1. ordered PbSnSe0.5Te1.5 [R-3m, rhombohedral]: B3LYP calculated band gap 1.01 eV
2. ordered Cd0.4Zn0.6S0.2Se0.8 [R3m, rhombohedral], (11-20) in-plane biaxial strain of -3%: HSE06 calculated band gap 1.84 eV
3. LuAsO4 [P4/nbm, tetragonal]: HSE06 calculated band gap 5.21 eV
4. Ag2HgSiO4 [Pmn2_1, orthorhombic]: LC-ωPBE calculated band gap 6.67 eV
5. B20 CoSi [P213], +2.4% uniaxial strain along [110], other dimensions held: HSE06 calculated band gap 0.00 eV
6. chalcopyrite CdGeAs2 [I-42d]: PBEsol0 calculated band gap 1.18 eV; vs measured: band gap 0.57 eV
7. CdAlAsSe [R3m, rhombohedral]: HSE06 calculated band gap 1.96 eV
8. In5N2PSb2 [Cm, monoclinic]: HSE06 calculated band gap 0.00 eV
9. Sr2Cu2MgO2S2 [I4/mmm, tetragonal]: MS2 calculated band gap 1.79 eV
10. MgZrIrRh [F-43m, cubic]: TPSS calculated band gap 0.00 eV
11. PbGe4C [P3m1]: LDA (VWN) calculated band gap 0.00 eV
12. GaB3As3Sb [Cm, monoclinic]: PBEsol calculated band gap 0.00 eV
13. Sn3Se4 [Pbam]: HSE06 calculated band gap 0.00 eV
14. Ag2Tl [Cm, monoclinic], in the unit cell of Ag2Al: HSE06 calculated band gap 0.00 eV
15. LiLuC2O6 [R-3, rhombohedral], under uniaxial strain of +1.6% in the [0001] direction: CAM-B3LYP calculated band gap 9.91 eV
16. KBaOH [P4/nmm, tetragonal]: rMGGAC calculated band gap 1.50 eV
17. MgCuAl [Imma]: r²SCAN+rVV10 calculated band gap 0.00 eV
18. In7P3As4 [R3m]: HISS calculated band gap 0.97 eV
19. CaInO2Cl [C2/m, monoclinic]: LDA calculated band gap 2.81 eV
20. LuRu3B [Pm-3m, cubic]: PBEsol calculated band gap 0.00 eV
21. Ti2ZnN [R-3m, rhombohedral]: HSE06 calculated band gap 0.00 eV
22. ScAsO3 [R3m, rhombohedral]: HSE06 calculated band gap 5.66 eV
23. 2H-InAs: evGW0@r²SCAN calculated band gap 0.36 eV; vs measured: InAs (wurtzite, P63mc): band gap 0.48 eV (nanostructure, 10 K, polarized photocurrent spectroscopy)
24. Cu5Al [F-43m], on the lattice of Cu5Sn: LDA calculated band gap 0.00 eV
25. HfFe2Pd9 [P-3m1, trigonal]: PBEsol (remark: not the ground state) calculated band gap 0.00 eV
26. Cd3BiBr2Cl [Pm]: sX-LDA calculated band gap 0.29 eV
27. Sc2AlN3 [P-3m1], +1.6% biaxial strain in the (0001) plane: PBEsol calculated band gap 0.29 eV
28. SrGaInS4 [P4/nbm]: r²SCAN0 calculated band gap 4.43 eV
29. Y2NiZn [Amm2, orthorhombic]: PBEsol+DMFT calculated band gap 0.00 eV
30. ordered Sc0.375In0.375Al0.125Ga0.125N [P2/m, monoclinic]: HISS calculated band gap 3.19 eV
31. Sn2Ge5C [Cmm2, orthorhombic], (100) in-plane biaxial strain of +0.8%: HSE06 calculated band gap 0.00 eV
32. TiAs2S6 [R3, rhombohedral], (0001) biaxial strain, ε_∥ = +1.5%, ε_⊥ = 0: rVV10 calculated band gap 1.24 eV